Simulation summary

## VTi₃O₈ (space group Cm), +1% isotropic strain within the (001) plane
MACE-MPA-0 (machine-learned potential) results
cell volume per atom: 11.9 Å3/atom

## LiTaO₃ (lithium tantalate) (space group R3̄c)
LDA results
cell volume per atom: 10.3 Å3/atom
experiment: LiTaO3 (R3c): volume = 10.57 Å³/atom (293 K, diffraction)